DFT results

Within r2SCAN+rVV10, AuRu₂Sc₃ (space group #123) is found to have an average volume per atom of 17.0 Å³/atom.

Within GW (G0W0@r2SCAN), γ-GaSe (space group R3m) (+1.5% shear strain between [11-20] and [1-100]) is found to have a calculated direct gap E_g,dir of 2.286 eV. Measurements on unstrained GaSe (R3m) find a band gap of 2.0 eV.

Within LDA, ordered Hf₁.₅Ti₀.₅Pd (space group #99) (-0.8% biaxial strain parallel to (001)) is found to have an electronic density of states near the Fermi level (within about 0.2 eV) of 0.648 states/eV per atom, an E_strain of 0.978 meV per atom and an average in-plane normal stress (+ tensile, − compressive) of -1.054 GPa.

AuLa₂LiO₂Te₂ (space group #115) (-0.75% biaxial strain parallel to (001)) was studied in HISS, where its calculated direct gap E_g,dir equals 2.534 eV, its E_strain equals 1.010 meV per atom and its average in-plane normal stress (+ tensile, − compressive) equals -1.004 GPa.

Within HSE06, Cd₃Sn₂SSe₄ (space group #44) (constrained to the Zn₂Cd₃SSe₄ lattice) is found to have a calculated direct gap E_g,dir of 1.277 eV.

Li₅NaCl₃Br₃ (space group #1) was studied in PET-OMAD-S (machine-learned potential), where its isotropic shear modulus μ (Hill approximation) equals 5.40 GPa, its aggregate Young's modulus Y (VRH) equals 14.94 GPa, its Γ-point frequency of the computational cell's topmost phonon branch equals 366.5 cm⁻¹, its enthalpy of mixing ΔH_mix from the P-4m2 end members Li₂ClBr and Na₂ClBr equals 4.192 meV per atom, its Poisson's ratio (Voigt–Reuss–Hill average) equals 0.384 and its longitudinal wave velocity of the polycrystalline aggregate equals 3.474 km s⁻¹.

Within PBEsol, AlGaCu (space group #129) (remark: without LO-TO splitting) is found to have a highest phonon wavenumber at q = 0 (without LO–TO splitting) of 308 cm⁻¹.

Within PET-OMAD-S+D3(BJ) (machine-learned potential), GaAl2P3 (space group P3m1) (-2.4% uniaxial strain along [0001]) is found to have an E_strain of 4.997 meV per atom and a uniaxial stress (tension positive) of -3.345 GPa.

Within r2SCAN+D3(BJ), GaTlSSe (space group #160) is found to have a cell parameter a of 3.832 angstrom, a c of 48.36 angstrom, a density of 6.239 g/cc and a mean distance to the closest neighbouring atom of 2.522 angstrom.

Al₃Ru₄Ge (space group #229) was studied in HSE06, where its electronic density of states near the Fermi level (within about 0.4 eV) equals 0.461 states/eV per atom.

Within LDA, W₃PN₂ (space group #155) is found to have an electronic density of states near the Fermi level (within about 0.4 eV) of 0.542 states/eV per atom.

Within r2SCAN, FeVF₆ (space group #148) (+2% biaxial strain parallel to (0001)) is found to have a lowest q = 0 optical phonon frequency ν_opt (minus sign if imaginary) of 101.8 cm⁻¹.

IrRu₅ (space group #189) was studied in PET-MAD-S 1.6 (machine-learned potential), where its C44 equals 130.8 GPa, its Poisson's ratio (Voigt–Reuss–Hill average) equals 0.255, its longitudinal wave velocity of the polycrystalline aggregate equals 5.796 km s⁻¹, its aggregate shear-wave velocity V_S equals 3.325 km s⁻¹ and its Debye temperature derived from elastic moduli equals 460.2 K.

AuK₂Br₂Cl₂ (space group #65) (-1.5% biaxial strain parallel to (001)) was studied in r2SCAN, where its electronic density of states near the Fermi level (within about 0.2 eV) equals 0.433 states/eV per atom, its E_strain equals 1.432 meV per atom and its average in-plane normal stress (+ tensile, − compressive) equals -0.554 GPa.

Within SCAN+rVV10, α-AuO₂F₆ (P = 4 GPa) is found to have a largest local magnetic moment (spin contribution) of 0.436 μ_B.

Within SCAN+rVV10, BaCdSe2O6 (space group R-3) is found to have an electron band mass of 2.52 m_0.

AlIn₄CuS₈ (space group #111) was studied in PBEsol, where its E_f equals -0.63 eV atom⁻¹.

Within r2SCAN, K2InBiIBr5 (space group P1) is found to have an electron band mass of 0.43 m_0.

PtSnWS₆ (space group #8) was studied in r2SCAN (remark: doubtful), where its electronic density of states near the Fermi level (within about 0.2 eV) equals 0.293 states/eV per atom.

Within r2SCAN+D3(BJ)-ATM, Zr₂SSeTe₂ (space group #156) (under uniaxial strain of +1% in the [11-20] direction) is found to have an electronic density of states near the Fermi level (within about 0.2 eV) of 0.107 states/eV per atom, an E_strain of 0.659 meV per atom and a uniaxial stress (tension positive) of 0.831 GPa.

Within LDA, BiYO₄ (space group #141) (remark: doubtful) is found to have a one-third of the trace of the high-frequency dielectric tensor of 5.586 and a direction-averaged n(0) of 2.363.

ScCuSe2 (space group P-421m) was studied in GAM, where its lowest q = 0 optical phonon frequency ν_opt (minus sign if imaginary) equals 42.70 cm⁻¹.

orthorhombic ZnAs was studied in revM11, where its calculated bandgap equals 5.25 eV. Experimentally, it has a band gap of 0.9 eV (diffuse reflectance).

Within LDA, CsAgCdO2 (space group C2/m) (remark: doubtful: it includes the strain energy of another functional's geometry) is found to have an E_f of -0.87 eV atom⁻¹.